Simulation summary

GaBSb₂ in P4̄m2, No. 115, at 4 gigapascals by PBE => V/N 22.5 Å^3/atom
GeSi₃O₈ in Immm, No. 71, under biaxial strain of -1.5% in the (010) plane by PBEsol => harmonic mean of the directional hole effective masses 1.211 mₑ, strain energy 9.012 meV atom⁻¹, half-trace of the in-plane stress tensor (compression negative) -12.08 GPa
GaAlN₂ in P3m1, No. 156, uniaxially strained by +1.2% along [11̄00] by PBE => V/N 11.3 Å^3/atom
Cs₅Mn₃O₆ in I4̄2d, No. 122 by PBE+U => heat of formation -1.61 eV atom⁻¹
SnSb2Te4, sheet, +3% uniaxial strain in its plane, at right angles to a shortest lattice vector by PBE0@PBE => computed direct band gap 1.341 eV
Sc₂InGaO₆ in R3, No. 146, under biaxial strain of +0.5% in the (0001) plane by r²SCAN => out-of-plane strain normal to (0001) -0.470 %
rock-salt YSe in Fm-3m, -1.2% biaxial strain in the (001) plane by MACE-MPA-0 (machine-learned potential) (remark: without LO-TO splitting) => highest-frequency Γ mode without LO–TO splitting 184 cm^-1
rutile germania in P4₂/mnm, No. 136, starting from the rutile prototype by PBEsol => computed E_gap 0.94 eV [measured: band gap 4.6 eV (rutile, single crystal, spectroscopic ellipsometry)]
rock-salt rubidium hydride in Fm3̄m, No. 225 by PBEsol => static dielectric constant 8.4
PtGe in P213 by PBEsol => heat of formation -0.34 eV atom⁻¹ [measured: PtGe (Pnma): formation enthalpy -91 kJ/mol, or -0.47 eV per atom (by direct synthesis calorimetry)]
InAl₃N₄ in P3m1, No. 156, at 4 gigapascals by PET-OMat-S (machine-learned potential) => V/N 11.6 Å^3/atom
CdHgZn₂S₄ in P3m1, No. 156, under biaxial strain of +2% in the (101̄0) plane by PBEsol => cell parameter along the c axis 13.35 Å, density ρ 5.298 g/cm^3, ⟨d_NN⟩ 2.389 Å, minimum distance from Cd to its nearest neighbors 2.501 Å, largest Cd–ligand distance in the first coordination shell 2.534 Å, out-of-plane strain normal to (101̄0) -2.026 %
SnZnPCl, 2D form by PBEsol => computed direct band gap 0.495 eV
Sr₂TiSnO₆ in I4/m, No. 87, under biaxial strain of -0.5% in the (001) plane by rigid-ion Morse (force field) => V/N 12.7 Å^3/atom
In2GaAlP4 in R3m, +2.4% uniaxial strain along [11-20] by PBE => V/N 23.8 Å^3/atom
Ti₃Sn in Pm3̄m, No. 221 by PBE (remark: without LO-TO splitting) => highest-frequency Γ mode without LO–TO splitting 237 cm^-1